First-principles data

PBE+D4 run on rock salt gallium phosphide finished: cell volume per atom = 16.6 Å³ per atom; vs measured: GaP (F-43m): volume = 20.24 Å³/atom (diffraction)
PET-OMat-S (machine-learned potential) run on IrPtGe2 [Pmn2_1], +1.6% (001) biaxial strain finished: cell volume per atom = 16.6 Å³ per atom